DFT results

Task: estimate the DFT (r2SCAN) result for Sr7Bi3O2 (I4/mmm).
Answer: elastic stiffness coefficient c33 32.01 GPa, elastic stiffness coefficient c44 25.08 GPa, polycrystalline Poisson's ratio ν (Hill average) 0.273, polycrystalline P-wave velocity 3.256 km s⁻¹, aggregate shear-wave velocity VS 1.821 km s⁻¹ and ΘD (elastic) 193.4 K

Q: What does v2-sregTM give for Co5Ni (Cmmm) (+1.6% uniaxial strain along [100])?
A: The net magnetization is 1.55 μB/atom.

Task: estimate the DFT (PBEsol) result for AgCo7 (P-6m2, #187).
Answer: atomic volume 11.2 Å³ per atom

Q: What does RPA@PBEsol give for MoNbNiPt (Pmmm, #47) (remark: doubtful: it includes the strain energy of another functional's geometry)?
A: The E_form is -0.30 eV atom⁻¹.

Q: What does AM05 give for AgAu2CuSn2 (Immm, #71) (-2% [100] uniaxial strain) (remark: doubtful: it relaxed to a cell whose proportions differ from the given one's by over 8%)?
A: The atomic volume is 18.9 Å³ per atom.

Q: What does hybrid DFT (HSE06) give for Ag2Rb2Se4Zr (C222, #21)?
A: The lowest photon energy hν with α ≥ 10 μm⁻¹ is 3.549 eV, the R(589 nm) is 15.93 %, the index of refraction n for 589 nm light is 2.329, the 589 nm extinction coefficient is 0.000, the index of refraction n for 193 nm light is 1.861 and the 193 nm extinction coefficient is 1.203.

Task: estimate the hybrid DFT (HSE06) result for Co2SnTi (P4/mmm, #123) (remark: doubtful).
Answer: net magnetization 0.51 μB/atom
As measured, Co2SnTi (Fm-3m) has a saturation moment per atom of 0.48 μB.

Task: estimate the DFT (r2SCAN) result for K3Ag3SbAs (R3m) (at 3 GPa).
Answer: lowest photon energy hν with α ≥ 10 μm⁻¹ 1.859 eV, R(589 nm) 38.68 %, index of refraction n for 589 nm light 4.110, 589 nm extinction coefficient 0.836, index of refraction n for 193 nm light 1.075 and 193 nm extinction coefficient 1.232

Q: What does GFN1-xTB (tight binding) give for CdPb6STe6 (R3m, #160) (-0.5% (0001) biaxial strain)?
A: The atomic volume is 28.8 Å³ per atom.

Task: estimate the hybrid DFT (HSE06) result for hexagonal LiO (+0.75% [1-100] uniaxial strain) (remark: doubtful).
Answer: harmonic average of the effective mass of holes over crystal directions 2.630 m_e

Task: estimate the r2SCAN+D3(BJ) result for F2O6P2Si (P-3, #147) (-1.5% (0001) biaxial strain).
Answer: strain energy 2.759 meV atom⁻¹ and mean biaxial stress (tension positive) -2.264 GPa

Q: What does SOGGA give for SeSn3Te2 (C2/c, #15) (-1.6% (001) biaxial strain)?
A: The calculated energy band gap is 0.00 eV.

Task: estimate the r2SCAN+D3(BJ) result for Pt2SSe5Sn (P3m1, #156) (-1.2% (0001) biaxial strain).
Answer: atomic volume 22.2 Å³ per atom

Task: estimate the hybrid DFT (HSE06) result for InIr2Mo (P4/mmm, #123).
Answer: E_form -0.28 eV atom⁻¹

Task: estimate the DFT (r2SCAN) result for rutile O2Pb (+2% (001) biaxial strain).
Answer: strain energy 4.925 meV atom⁻¹ and mean biaxial stress (tension positive) 3.003 GPa

Q: What does hybrid DFT (HSE06) give for Cu3AuSn6 (R-3m)?
A: The atomic volume is 21.7 Å³ per atom.

Q: What does DFT (PBEsol) give for Ni7Zn3 (C2/m, #12) (using the Ni7Cu3 cell parameters)?
A: The density of states N(E) averaged over approximately EF ± 0.2 eV is 0.977 states/eV per atom, the spin polarization ratio near the Fermi energy is -25.04 % and the largest local spin magnetic moment μ_spin is 0.251 μ_B.

Task: estimate the DFT (PBEsol) result for ThCr2Si2-type As2BaPd2 (1.5 GPa).
Answer: calculated energy band gap 0.00 eV
Experimentally, As2BaPd2 (I4/mmm) at ambient pressure has a band gap of 0 eV (a metal, no gap).

Task: estimate the AM05 result for NaCuSe (Cmme) (+1% biaxial strain in the (001) plane).
Answer: atomic volume 25.0 Å³ per atom
Experiment gives unstrained NaCuSe (P4/nmm) a volume of 19.11 Å³/atom (diffraction).

Task: estimate the DFT (r2SCAN) result for Cr2Ga2SeS5 (Cm) (spins ferromagnetic).
Answer: largest local spin magnetic moment μ_spin 2.838 μ_B

Q: What does DFT (PBEsol) give for In2S8Zn5 (I-4m2, #119)?
A: The elastic stiffness coefficient c13 is 47.44 GPa, the elastic stiffness coefficient c33 is 81.28 GPa, the elastic stiffness coefficient c44 is 38.49 GPa, the polycrystalline Poisson's ratio ν (Hill average) is 0.297, the polycrystalline P-wave velocity is 4.728 km s⁻¹ and the aggregate shear-wave velocity VS is 2.542 km s⁻¹.

Task: estimate the DFT (r2SCAN) result for Mo4W5 (I4/mmm, #139) ([110] axis strained by +4.5%, remaining dimensions unchanged).
Answer: density of states N(E) averaged over approximately EF ± 0.2 eV 0.474 states/eV per atom, strain energy 44.15 meV atom⁻¹ and stress along the uniaxial loading direction (positive for tension) 19.05 GPa

Task: estimate the r2SCAN+D3(BJ) result for AuCl3 (P21/c, #14) (+1.5% (001) biaxial strain).
Answer: atomic volume 26.3 Å³ per atom
When unstrained AuCl3 (P21/c) is measured, the volume is 26.81 Å³/atom (diffraction).

Q: What does OFR2 give for In3Pd4SbSn2 (P3m1, #156)?
A: The calculated energy band gap is 0.00 eV.